Simulation summary

Li2PbSi (P6_3/mmc, hexagonal), same cell size and shape as Mg2PbSi | GGA-PBE (remark: doubtful) | density of states within about 0.2 eV of the Fermi level: 0.376 states/eV per atom
zinc-blende SeZn (F-43m, cubic), -3% biaxial strain parallel to (001) | GW (G0W0 from PBEsol) | calculated smallest direct gap: 2.070 eV; vs experiment: unstrained SeZn (F-43m): band gap 2.6 eV (300 K)
Si8TaTi3 (Pmm2, orthorhombic) | GGA-PBEsol | density: 5.399 g/cm³ | mean distance to the nearest neighbour: 2.496 Å | lattice constant a: 3.519 Å | lattice constant b: 3.573 Å | lattice constant c: 13.43 Å | mean distance from the Ta site to its 10 nearest neighbours: 2.698 Å
N2NbTa (Pmma, orthorhombic), under uniaxial strain of -0.5% in the [010] direction | GGA-PBE | calculated band gap: 0.00 eV
B2CdO6Zr (R-3, rhombohedral) | GGA-PBE | formation energy: -2.47 eV per atom
h-BN (P63/mmc), at 3 GPa | r2SCAN+rVV10 | lattice constant a: 2.495 Å | lattice constant c: 6.189 Å | density: 2.471 g/cm³ | mean distance to the nearest neighbour: 1.440 Å | shortest distance from B to its first shell of neighbours: 1.440 Å | longest distance from B to its first shell of neighbours: 1.440 Å; vs experiment: BN (P63/mmc) at ambient pressure: a = 2.504, c = 6.66 Å; BN (layered, graphite-like, P63/mmc) at ambient pressure: density 2.25 g/cm³
CdO (F-43m, cubic), +2% biaxial strain parallel to (110) | GGA-PBE | volume: 17.3 Å³ per atom; vs experiment: unstrained CdO (Fm-3m): volume 12.95 Å³/atom (diffraction)
AlSb (P4/mmm, tetragonal) | LDA | lowest optical phonon at the zone centre (negative if imaginary): 97.61 cm⁻¹
Co2NiRuSi8 (Pmmm, orthorhombic) | GGA-PBEsol | formation energy: -0.51 eV per atom
Ge3Si (R3m, rhombohedral), -0.75% biaxial strain parallel to (0001) | PET-OMat-S (machine-learned potential) | energy relative to the unstrained cell: 1.273 meV/atom | mean in-plane stress, positive in tension: -1.218 GPa
Al2CoRu (P4/mmm, tetragonal) | r²SCAN | density of states within about 0.2 eV of the Fermi level: 0.455 states/eV per atom | mean Fermi velocity: 4.784 10⁵ m/s
CdS2Zn (P3m1, trigonal) | GGA-PBEsol | density: 4.570 g/cm³ | mean distance to the nearest neighbour: 2.391 Å | lattice constant a: 3.940 Å | lattice constant c: 13.08 Å | mean distance from the S site to its 4 nearest neighbours: 2.429 Å
BiSb3Se3Te3 (R3m, rhombohedral) | r2SCAN+D3(BJ) | lattice constant a: 4.178 Å | lattice constant c: 60.14 Å | density: 6.543 g/cm³ | mean distance to the nearest neighbour: 2.958 Å | shortest distance from Bi to its first shell of neighbours: 3.022 Å | longest distance from Bi to its first shell of neighbours: 3.079 Å
NiPt (P-6m2, hexagonal), under uniaxial strain of +3.6% in the [0001] direction | LDA | density of states within about 0.2 eV of the Fermi level: 1.787 states/eV per atom | mean Fermi velocity: 2.487 10⁵ m/s | spin polarisation near the Fermi level: -72.87 % | largest spin moment on one atom: 0.759 μB | uniaxial stress, positive in tension: 9.483 GPa; vs experiment: unstrained Ni0.5Pt0.5 (alloy, Fm-3m): ordered moment 0.28 μB (for Ni, magnetic diffuse neutron scattering)
As2In3Sb (I-4m2, tetragonal) | GGA-PBEsol | lattice constant a: 4.426 Å | lattice constant c: 18.57 Å | density: 5.624 g/cm³ | mean distance to the nearest neighbour: 2.681 Å
CoAu3AgCd3 (P4mm) | PET-OMat-S (machine-learned potential) | lowest optical phonon at the zone centre (negative if imaginary): 59.70 cm⁻¹
B2CoW2 (Immm, orthorhombic), under 4 GPa | GGA-PBEsol | lattice constant a: 3.153 Å | lattice constant b: 4.512 Å | lattice constant c: 7.023 Å | density: 14.90 g/cm³ | mean distance to the nearest neighbour: 2.086 Å | shortest distance from W to its first shell of neighbours: 2.316 Å; vs experiment: B2CoW2 (Immm): a = 3.177, b = 4.564, c = 7.075 Å (diffraction, on the paper's own axes)
CoPtNi2Si4 (Pm), +2% uniaxial strain along [001], other dimensions held | SevenNet-l3i5 (machine-learned potential) | energy relative to the unstrained cell: 2.933 meV/atom | uniaxial stress, positive in tension: 3.627 GPa
C2Nb2TaV (Cm, monoclinic), under uniaxial strain of +2.4% in the [100] direction | GGA-PBEsol | density of states within about 0.2 eV of the Fermi level: 0.420 states/eV per atom
CuI2 (P4_2/nmc, tetragonal) | rVV10 | calculated band gap: 0.00 eV
Au2Sc (I4/mmm, tetragonal) | PET-OMat-S (machine-learned potential) | volume: 18.7 Å³ per atom
1T-Se2Ta (P-3m1, trigonal) | r2SCAN+rVV10 | volume: 22.2 Å³ per atom; vs experiment: Se2Ta (P63/mmc): volume 21.67 Å³/atom (diffraction)
GeO8Si3 (C2, monoclinic), under uniaxial strain of -1.6% in the [100] direction | HSE06@PBE | calculated band gap: 6.56 eV
SiO2 (P6322), +1.2% biaxial strain in the (10-10) plane | Vashishta (force field) | energy relative to the unstrained cell: 1.076 meV/atom | mean in-plane stress, positive in tension: 0.938 GPa
O6PbSr2Zr (Pmm2, orthorhombic) | SevenNet-0+D3(BJ) (machine-learned potential) (remark: without LO-TO splitting) | highest zone-center phonon: 725 cm⁻¹
rock-salt CSi | GFN1-xTB (tight binding) | energy relative to the R3m structure: 830.0 meV/atom
Al4As4GaP (R3m, rhombohedral) | GGA-PBE | bulk modulus: 69 GPa
Li5Se5Ta (C2/m, monoclinic) | HSE06@PBE | calculated band gap: 1.30 eV
B2C3O3Zn6 (Pmm2, orthorhombic), under 3 GPa | GGA-PBE | longest distance from C to its first shell of neighbours: 2.230 Å | change in volume: -3.251 %
melonite (NiTe2) | LDA (remark: doubtful: it includes the strain energy of another functional's geometry) | formation energy: -0.26 eV per atom; vs experiment: formation enthalpy -21 kcal/mol (298 K)
Ag2AlCu (P4/mmm, tetragonal), under 16 GPa | AM05 | volume: 13.5 Å³ per atom
Mo2NbReS8 (Imm2, orthorhombic), -1.5% biaxial strain parallel to (010) | PBE+D3(BJ) | longest distance from S to its first shell of neighbours: 2.436 Å | strain normal to the (010) plane: 0.525 %